Simulation summary

Sr4Pb3 (I-43d) by PBEsol → calculated band gap 0.00 eV
Na2ReCl6 (R-3, no. 148), on the lattice of ReAg2Cl6 by HSE06@PBE → calculated band gap 2.65 eV
Al3V2As3 (R32), no spin by PBEsol → calculated band gap 0.00 eV
TiCaO3 (Amm2, no. 38) by GW (G₀W₀@PBE) → calculated band gap 3.99 eV [measured: TiCaO3 (Pnma): band gap = 3.6 eV (approximate)]
ZrSiSe4 (P-4m2, no. 115), at 0.5 GPa by HSE06 → calculated band gap 0.00 eV
CrTiHf2N4 (P2/m, no. 10), +1.5% biaxial strain in the (100) plane by PBE → calculated band gap 0.00 eV
WN2 (P6_3/mmc, no. 194), -2.4% uniaxial strain along [0001] by PBE0@PBE → calculated band gap 2.53 eV
alpha-SnO (P4/nmm), +3.6% biaxial strain in the (001) plane, other dimensions held by LDA → calculated band gap 0.62 eV [measured: unstrained SnO (P4/nmm): band gap = 0.7 eV]
AlCoMnNb (F-43m, no. 216), -1% biaxial strain in the (001) plane by PW91 (remark: doubtful: so small a gap may close between the k-points) → calculated band gap 0.02 eV
Sr2HfSnO6 (I4/m), +1% uniaxial strain along [110] by LDA → calculated band gap 4.36 eV
SnScSbS4, free-standing 2D crystal by HSEsol → calculated band gap 1.31 eV
Ga2Tl2SeTe3 (Fmm2, no. 42) by HSE06 → calculated band gap 0.73 eV
ordered Cd0.5Zn0.5Te (P-4m2, no. 115) by PBE0@PBE → calculated band gap 2.40 eV
SnTiPb2O6 (P4/mmm, no. 123) by r2SCAN → calculated band gap 2.20 eV
Nb2CaSrO6 (I-42m, no. 121) by PBEsol → calculated band gap 0.00 eV
Sb2Te2S, free-standing 2D crystal by HSEsol → calculated band gap 1.03 eV